Calculated properties

[DFT-LDA] antiferrodistortive SrTiO3, [110], [001] shear strain component = +4.5%: calculated minimum direct band gap = 1.839 eV; vs measured: unstrained SrTiO3 (perovskite, I4/mcm): band gap = 3.26 eV (single crystal, 3 K, optical absorption)
[HSE06@PBE] rhombohedral Ag2TaNbO6 in R3, biaxial ε∥ = +1%, (0001) plane: calculated minimum direct band gap = 3.922 eV
[GW (G0W0@PBE)] rhombohedral Sc2InGaO6 in R3: calculated minimum direct band gap = 4.478 eV
[HSE06@PBE] wurtzite ZnO in P63mc, 8 GPa: calculated minimum direct band gap = 2.691 eV; vs measured: ZnO (P63mc) at ambient pressure: band gap = 3.2 eV (bulk)
[HSE06@PBE] CdZnSSe in R3m, +1% biaxial strain in the (0001) plane, other dimensions held: calculated minimum direct band gap = 1.511 eV; vs measured: Cd0.5Zn0.5S0.5Se0.5 (wurtzite, P63mc): band gap = 2.45 eV (film, 300 K, optical transmission)
[HSE06@PBE] TlInS2-II in R-3m: calculated minimum direct band gap = 1.672 eV; vs measured: TlInS2 (layered, C2/c): smallest direct gap = 2.58 eV (10 K, absorption and reflection spectroscopy)
[HSEsol] orthorhombic La2Ti2O7 in Cmc21: calculated minimum direct band gap = 4.505 eV; vs measured: La2Ti2O7 (monoclinic perovskite, P21): band gap = 3.8 eV
[r²SCAN] orthorhombic KBiZr2O6 in Pmm2: calculated minimum direct band gap = 3.758 eV
[r²SCAN] SnZrSe4 in I-4, +1% biaxial strain in the (001) plane: calculated minimum direct band gap = 1.443 eV
[GW (G0W0@PBE)] TeMoO6 in P4mm: calculated minimum direct band gap = 2.783 eV
[HSE06@PBE] monoclinic Al4SbPAs2 in Pm, +1.5% strain along [001], no Poisson relaxation: calculated minimum direct band gap = 1.301 eV
[HSE06@PBE] monoclinic ZnSiO3 in Cm: calculated minimum direct band gap = 3.005 eV
[HSE06@PBE] SnTe, 2D sheet, in-plane uniaxial ε = -1.5%, ⊥ shortest lattice translation (remark: doubtful: the k-points may have missed a band edge, or a crossing of bands): calculated minimum direct band gap = 0.873 eV
[LAK] hexagonal Ge3Si3N8 in P-6, biaxial ε∥ = -3%, (0001) plane: calculated minimum direct band gap = 4.497 eV
[GGA-PBEsol] HfSSe, 2D sheet, uniaxial ε = +0.8% along the shortest lattice translation: calculated minimum direct band gap = 1.472 eV
[HSE] tetragonal Sr2HfPbO6 in I4/m, constrained to the Sr2HfRuO6 lattice: calculated minimum direct band gap = 4.994 eV
[GGA-PBEsol] LiBSiO4 in I-4: calculated minimum direct band gap = 6.963 eV
[GW (G0W0@PBE)] cubic Mg2Si in Fm-3m: calculated minimum direct band gap = 2.399 eV; vs measured: smallest direct gap = 2.17 eV
[HSE06@PBE] triclinic Hf3ZrO8 in P1, biaxial ε∥ = -0.75%, (001) plane: calculated minimum direct band gap = 6.380 eV
[HSE06@PBE] trigonal Zn2SSe in P3m1, biaxial ε∥ = -1.5%, (0001) plane: calculated minimum direct band gap = 2.555 eV
[LDA (VWN)] HfZrO4 in Cmmm: calculated minimum direct band gap = 3.474 eV
[GW (G0W0@LDA)] cubic LiH in Fm-3m, uniaxial strain ε = -1.6% along [111]: calculated minimum direct band gap = 4.615 eV
[GW (G0W0@LDA)] Cu2O in Pn-3m, +1.5% biaxial strain in the (001) plane: calculated minimum direct band gap = 1.328 eV; vs measured: unstrained Cu2O (cuprite, Pn-3m): band gap = 2.1 eV
[r²SCAN] orthorhombic BaSrZr2O6 in Amm2, biaxial ε∥ = +1.2%, (001) plane: calculated minimum direct band gap = 4.018 eV
[GW (G0W0@PBE)] rock-salt CsBr in Fm-3m: calculated minimum direct band gap = 6.900 eV; vs measured: CsBr (CsCl type, Pm-3m): band gap = 7.3 eV (mostly low-temperature values)
[HSE03] rhombohedral SbInSe2Te in R3m (remark: doubtful: the step to a band edge, which was taken from another method's bands, may not hold here): calculated minimum direct band gap = 0.479 eV
[DFT-LDA] wurtzite GaN: calculated minimum direct band gap = 2.157 eV; vs measured: band gap = 3.44 eV (wurtzite, 300 K)
[HSE06@PBE] dolomite-type SrB2SnO6 in R-3, +1% biaxial strain in the (0001) plane: calculated minimum direct band gap = 5.782 eV
[GW (G0W0@PBE)] hexagonal LiNbO2 in P63/mmc, biaxial ε∥ = -2%, (11-20) plane: calculated minimum direct band gap = 2.249 eV
[HSE] Lu2YSc3O9 in P3m1: calculated minimum direct band gap = 5.620 eV
[PBE+D3(BJ)] InGa2N3 in P3m1, +2% biaxial strain in the (0001) plane: calculated minimum direct band gap = 0.556 eV
[HSE] monoclinic Cu2InAlO4 in P2/m: calculated minimum direct band gap = 2.669 eV